Computed values

Ge in Si(001) under −3% strain exposed to Sb at Δμ_Sb = −0.32 eV | r2SCAN meta-GGA | surface energy γ: 0.697 J/m^2 | clearing chemical potential: -0.983 eV | distance to the nearest phase boundary: 0.66 eV | energy change on segregation: -0.0436 eV
ordered Rb2Mg0.5Cd0.5O2 [I222, orthorhombic] | r2SCAN meta-GGA | mass density: 4.49 g/cm3 | E_compound − E_competing phases: 26 meV/atom | E_coh per atom: 3.24 eV/atom
Ba5NiPd3Cu [P63mc, hexagonal] | r2SCAN meta-GGA | mass density: 6.19 g/cm3 | E_coh per atom: 3.44 eV/atom | electronic DOS g(EF): 0.44 per eV per atom
In2PSb on GaSb (ε = +0.1%) with cation-first stacking | DFT (PBEsol) | absolute barrier strain: 1.30 %
AcInSi [Imma, orthorhombic], (103) slab | r2SCAN meta-GGA | workfunction: 3.81 eV
LuRh2Sb [Fm-3m, cubic], (110) slab | r2SCAN meta-GGA | specific surface energy: 0.94 J/m^2
beryllium-doped GaSb with a dopant concentration of 10^19.8 cm⁻³, annealed at 400 °C after growth at 700 °C, an anion share of 0.8 and a hydrogen partial pressure of 10^−1 bar | Our DFT code (r2SCAN) | log₁₀ of the hole density in cm⁻³: 19.80 | acceptor level measured from the valence-band edge: 0.00997 eV | log10 of the solid solubility limit in atoms/cm³: 20.58 | thermodynamic supersaturation: -0.470 eV
CaSc3CO3 [P4/mmm, tetragonal] | r2SCAN meta-GGA | mass density: 4.03 g/cm3 | E_coh per atom: 6.44 eV/atom | electronic DOS g(EF): 0.19 per eV per atom
TiRe4RuN2 [P-6m2, hexagonal] | DFT (PBEsol) | calculated bandgap energy: 0.00 eV
Ti3Ge3Sb2S [Cmme], (100) surface | r2SCAN meta-GGA | specific surface energy: 0.78 J/m^2
CeIr [Cmcm, orthorhombic], (010) slab | r2SCAN+rVV10 | workfunction: 2.98 eV
LiTiO(PO4) [P21/c, monoclinic] | DD-r2SCANH | calculated bandgap energy: 6.11 eV
Ge(100) with CH3SH adsorbed at a Ge–Ge surface dimer | Serenity (CCSD(T)-in-PBE projector embedding) | non-dissociative binding energy: 0.912 eV | energy barrier for H migration: 0.221 eV | binding energy of the dissociatively adsorbed molecule: 2.63 eV | energy gain upon dissociation: 1.71 eV
BeCN2 [Pnma, orthorhombic] | HSE06 hybrid DFT | calculated bandgap energy: 2.11 eV
ordered Sn0.5Ge0.5Te [R3m, rhombohedral] | r2SCAN+rVV10 | formation energy: -0.15 eV/atom
BaAl2 [Fd-3m, cubic], (110) slab | r2SCAN meta-GGA | specific surface energy: 0.61 J/m^2
HfMoTc2 [Fm-3m, cubic] | r2SCAN+rVV10 | cell volume per atom: 15.8 Å³ per atom
NbAsS2 [R-3m, rhombohedral] | r2SCAN+rVV10 | magnetic moment: 0.00 μB/atom
tetrarooseveltite (BiAsO4) | r2SCAN meta-GGA | mass density: 7.60 g/cm3 | E_compound − E_competing phases: -136 meV/atom | E_coh per atom: 4.18 eV/atom; vs measured: density 7.64 g/cm³ (tetrarooseveltite, scheelite type, from X-ray cell)
Ca3OsC [Pmmm], (101) surface | r2SCAN+rVV10 (remark: perhaps lowered by a distortion) | specific surface energy: 0.76 J/m^2
tetragonal perovskite RbTaO3 | r2SCAN meta-GGA | cell volume per atom: 13.3 Å³ per atom; vs measured: RbTaO3 (C2/m): volume 16.53 Å³/atom (diffraction)
10^17.1 cm⁻³ Zn-doped GaP from growth at 620 °C and anion share 0 | VASP (PBEsol with hybrid band edges) | log₁₀ of the hole density in cm⁻³: 17.07 | acceptor level measured from the valence-band edge: 0.0451 eV | thermodynamic supersaturation: -0.164 eV
MgAl2Te4 [R-3m, rhombohedral] | r2SCAN+rVV10 | calculated offset of the lowest direct gap above the band gap Eg in a free-standing single layer: 0.04 eV | monolayer ionization potential: 4.67 eV | vacuum-level shift from one side of a freestanding layer to the other: 0.00 eV | calculated band gap shift of the free-standing single layer relative to the bulk: 0.14 eV | 2D magnetization M2D of a freestanding layer: 0 μB per nm²
Ru: the Ru(0001) surface with 4 Cl added, structure 0af9be | r2SCAN meta-GGA | E − E_start: -2.97 eV
CuHg3Te4 [P-43m, cubic], (100) slab | DFT (PBE) | specific surface energy: 0.19 J/m^2
DyBi3O6 [R-3, rhombohedral] | r2SCAN meta-GGA | shear modulus G: 33 GPa | Young's modulus (Y): 83 GPa
LaHo2Ni2 [C2/m, monoclinic] | r2SCAN meta-GGA | cell volume per atom: 23.0 Å³ per atom
Ti4Rh2Ga16H [I4mm, tetragonal], spin-unpolarized | r2SCAN meta-GGA | formation energy: -0.34 eV/atom
BaLu2NiO5 [P4/mbm, tetragonal] | r2SCAN meta-GGA | bulk modulus: 164 GPa
PbCN2 [Pnma, orthorhombic] | r2SCAN meta-GGA | mass density: 6.37 g/cm3 | E_compound − E_competing phases: 64 meV/atom | E_coh per atom: 4.95 eV/atom; vs measured: density 6.8 g/cm³
10^19.6 cm⁻³ Be-doped BP from growth at 1100 °C and anion share 0.35 | HSE (25% exact exchange, 33% in cubic BN) defect energies in mass action | log₁₀ of the hole density in cm⁻³: 19.60 | log10 of the solid solubility limit in atoms/cm³: 18.99 | thermodynamic supersaturation: 0.349 eV
ordered MgTe0.25S0.75 [P-6m2, hexagonal] | r2SCAN+rVV10 | formation energy: -1.42 eV/atom